Simulation summary

* Mo2Si [P-31m], +0.75% biaxial strain in the (0001) plane: r2SCAN unit-cell parameter a 5.908 Å, lattice parameter c 5.277 Å, crystallographic density Dx 6.871 g/cm3, mean nearest-neighbour distance 2.409 Å, shortest Si nearest-neighbour distance 2.467 Å, maximum distance from Si to its first-shell neighbors 2.492 Å
* GaCoF6 [R-3], +1.5% uniaxial deformation along [0001]: r2SCAN unit-cell parameter a 4.887 Å, lattice parameter c 13.42 Å, crystallographic density Dx 4.355 g/cm3, mean nearest-neighbour distance 1.901 Å, shortest Ga nearest-neighbour distance 1.900 Å, maximum distance from Ga to its first-shell neighbors 1.900 Å
* Cu3AsS2Se2 [Fmm2]: r2SCAN unit-cell parameter a 7.584 Å, unit-cell parameter b 7.702 Å, lattice parameter c 10.79 Å, crystallographic density Dx 5.138 g/cm3, mean nearest-neighbour distance 2.303 Å, shortest Se nearest-neighbour distance 2.399 Å
* VNiSi [Pnma]: r2SCAN unit-cell parameter a 5.975 Å, unit-cell parameter b 3.492 Å, lattice parameter c 6.886 Å, crystallographic density Dx 6.368 g/cm3, mean nearest-neighbour distance 2.330 Å, shortest Si nearest-neighbour distance 2.243 Å; vs expt.: a = 5.956 Å (powder, Guinier X-ray diffraction, on the paper's own axes)
* HgGa4As4Se [R3m]: r2SCAN unit-cell parameter a 4.046 Å, lattice parameter c 50.54 Å, crystallographic density Dx 5.965 g/cm3, mean nearest-neighbour distance 2.459 Å
* Mg6Rh2Pt [P-3m1]: r2SCAN unit-cell parameter a 4.506 Å, lattice parameter c 8.493 Å, crystallographic density Dx 6.079 g/cm3, mean nearest-neighbour distance 2.656 Å
* Cs4Tl4Te4SeS [P-1]: r2SCAN unit-cell parameter a 8.311 Å, unit-cell parameter b 8.651 Å, lattice parameter c 9.802 Å, crystallographic density Dx 5.400 g/cm3, mean nearest-neighbour distance 3.042 Å, shortest S nearest-neighbour distance 2.644 Å
* γ-Mg2GeO4, under an applied pressure of 5 GPa: HSE06 unit-cell parameter a 8.170 Å, crystallographic density Dx 4.512 g/cm3, mean nearest-neighbour distance 1.846 Å, shortest O nearest-neighbour distance 1.767 Å, maximum distance from O to its first-shell neighbors 1.767 Å, relative change in volume ΔV/V0 -2.595 %; vs expt.: Mg2GeO4 (spinel, Fd-3m) at ambient pressure: a = 8.23 Å, density = 4.389 g/cm³ (single crystal, 298 K)
* Ba4SiGe3 [Cm], -0.8% uniaxial deformation along [010]: r2SCAN unit-cell parameter a 10.18 Å, unit-cell parameter b 8.480 Å, lattice parameter c 6.550 Å, crystallographic density Dx 5.072 g/cm3, mean nearest-neighbour distance 3.001 Å, shortest Ge nearest-neighbour distance 2.555 Å
* Fr2PdF5 [P4/mmm], ε_biax = +0.5% in the (001) plane: r2SCAN unit-cell parameter a 6.578 Å, lattice parameter c 4.319 Å, crystallographic density Dx 5.752 g/cm3, mean nearest-neighbour distance 2.298 Å, shortest Pd nearest-neighbour distance 1.968 Å, maximum distance from Pd to its first-shell neighbors 2.160 Å
* NbWCN [Pm], -0.5% biaxial strain in the (001) plane: r2SCAN unit-cell parameter a 5.403 Å, unit-cell parameter b 3.156 Å, lattice parameter c 6.001 Å, crystallographic density Dx 9.826 g/cm3, mean nearest-neighbour distance 1.983 Å, shortest W nearest-neighbour distance 1.943 Å
* CuPTe3 [P42/mnm], -0.75% biaxial strain in the (001) plane: r2SCAN unit-cell parameter a 5.617 Å, lattice parameter c 17.50 Å, crystallographic density Dx 5.742 g/cm3, mean nearest-neighbour distance 2.539 Å, shortest Te nearest-neighbour distance 2.514 Å, maximum distance from Te to its first-shell neighbors 2.680 Å
* C7H16F3NO3S [P-1]: HSE06+D3 unit-cell parameter a 7.682 Å, unit-cell parameter b 8.615 Å, lattice parameter c 8.814 Å, crystallographic density Dx 1.433 g/cm3, mean nearest-neighbour distance 1.161 Å, shortest S nearest-neighbour distance 1.429 Å; vs expt.: a = 7.907, b = 8.817, c = 8.921 Å (single crystal, 173 K, single-crystal X-ray diffraction, on the paper's own axes)
* CsMnBiCl6 [P312]: PBEsol unit-cell parameter a 6.826 Å, lattice parameter c 7.564 Å, crystallographic density Dx 3.316 g/cm3, mean nearest-neighbour distance 2.636 Å
* Zn4InPbSi2As8 [Amm2], +1% uniaxial deformation along [010]: r2SCAN unit-cell parameter a 8.110 Å, unit-cell parameter b 8.219 Å, lattice parameter c 11.32 Å, crystallographic density Dx 5.453 g/cm3, mean nearest-neighbour distance 2.426 Å, shortest In nearest-neighbour distance 2.636 Å
* Ge7SSe5Te [R3m]: r2SCAN unit-cell parameter a 3.937 Å, lattice parameter c 74.72 Å, crystallographic density Dx 5.278 g/cm3, mean nearest-neighbour distance 2.638 Å
* MgHf4TiNi6 [Imm2]: r2SCAN unit-cell parameter a 4.373 Å, unit-cell parameter b 6.278 Å, lattice parameter c 13.24 Å, crystallographic density Dx 10.40 g/cm3, mean nearest-neighbour distance 2.589 Å, shortest Ni nearest-neighbour distance 2.505 Å
* Sc2AsSe [Pmmn]: r2SCAN unit-cell parameter a 3.867 Å, unit-cell parameter b 5.458 Å, lattice parameter c 7.771 Å, crystallographic density Dx 4.936 g/cm3, mean nearest-neighbour distance 2.685 Å
* CsLuCl2Br2 [R3m], under an applied pressure of 1 GPa: r2SCAN unit-cell parameter a 5.028 Å, lattice parameter c 26.68 Å, crystallographic density Dx 4.594 g/cm3, mean nearest-neighbour distance 2.849 Å, shortest Lu nearest-neighbour distance 2.558 Å, maximum distance from Lu to its first-shell neighbors 2.956 Å
* LiBa2CuAs2 [P-6m2]: PBEsol unit-cell parameter a 4.420 Å, lattice parameter c 8.904 Å, crystallographic density Dx 5.456 g/cm3, mean nearest-neighbour distance 2.827 Å
* In3AlGaPAs4 [C2], ε_biax = -3% in the (100) plane: HSE06 (remark: doubtful: the cell may not be fully relaxed) unit-cell parameter a 6.017 Å, crystallographic density Dx 5.231 g/cm3, mean nearest-neighbour distance 2.485 Å, shortest In nearest-neighbour distance 2.529 Å, maximum distance from In to its first-shell neighbors 2.587 Å, out-of-plane strain normal to (100) 2.551 %
* BaCaRh4In2 [P2/m], ε_biax = +3.6% in the (001) plane: r2SCAN unit-cell parameter a 6.162 Å, unit-cell parameter b 4.783 Å, lattice parameter c 7.257 Å, crystallographic density Dx 6.694 g/cm3, mean nearest-neighbour distance 2.700 Å, shortest In nearest-neighbour distance 2.657 Å
* RuBi6O12 [R-3]: r2SCAN unit-cell parameter a 10.26 Å, lattice parameter c 9.344 Å, crystallographic density Dx 9.039 g/cm3, mean nearest-neighbour distance 2.095 Å
* Sn2SO5 [P-421c]: HSE06 unit-cell parameter a 11.18 Å, lattice parameter c 8.982 Å, crystallographic density Dx 4.133 g/cm3, mean nearest-neighbour distance 1.728 Å; vs expt.: a = 10.93, c = 8.931 Å (tetragonal, X-ray diffraction), density = 4.35 g/cm³ (calculated from X-ray cell)